Computed values

formula & space group & case & functional & remark & net magnetic moment μ [μB/atom] & observed \\
\hline
Fe$_{2}$ErSi$_{2}$ & #139 & ε$_{biax}$ = -2% in the (001) plane & HSE06 hybrid DFT & - & 1.03 & - \\
S$_{2}$V & R-3m, #166 & - & vdW-DF2 & - & 0.30 & - \\
AlCoNbNi & F-43m, #216 & - & WC & - & 0.17 & - \\
AlCo$_{4}$Ti$_{3}$ & Im-3m, #229 & - & vdW-DF-cx & - & 0.24 & - \\
CoReRhSi & F-43m, #216 & - & OFR2 & - & 0.46 & - \\
B2 MnNi & Pm-3m, #221 & +1.6% uniaxial strain parallel to [110] & DFT-LDA & - & 2.16 & - \\
CaFeOS & P2$_{1}$, #4 & -2.4% biaxial strain parallel to (100) & DFT (PBEsol) & - & 0.00 & - \\
NiPt & R-3m, #166 & - & r²SCAN+rVV10 & - & 0.56 & NiPt (disordered, Fm-3m): saturation moment per atom 0.25 μB (disordered, vibrating sample magnetometer) \\
Cu3Au-type CrPt$_{3}$ & - & - & HSE06 hybrid DFT & - & 0.78 & saturation moment per atom 0.63 μB (spontaneous magnetization) \\
InTm$_{2}$ & P6$_{3}$/mmc, #194 & pressurized to 3 GPa & HISS & doubtful: the cells may be in different spin or electronic states, so their differences needn't come from the stated change & 0.92 & - \\
ordered Hf$_{0.5}$Zr$_{0.5}$Mn$_{2}$ & F-43m, #216 & - & PBEsol+SOC & - & 0.45 & - \\
CuAl2-type BFe$_{2}$ & - & - & DFT-LDA & - & 1.07 & saturation moment per atom 1.27 μB (0 K, absolute saturation) \\
D019 Fe$_{3}$Ga & - & -1.6% biaxial strain parallel to (10-10) & HSE06 hybrid DFT & - & 2.17 & - \\
CaFe$_{2}$Si$_{2}$ & I4/mmm, #139 & +1% uniaxial strain parallel to [100] & DFT (PBEsol) & - & 0.26 & - \\
L21 Co$_{2}$MnSn & - & +1.5% uniaxial strain parallel to [110] & DFT (PBEsol) & - & 1.25 & unstrained Co2MnSn (Fm-3m): saturation moment per atom 1.24 μB (low temperature compared to Tc, SQUID magnetometry) \\
CrN$_{4}$Ti$_{3}$ & Pm-3m, #221 & - & DFT (PBEsol) & - & 0.29 & - \\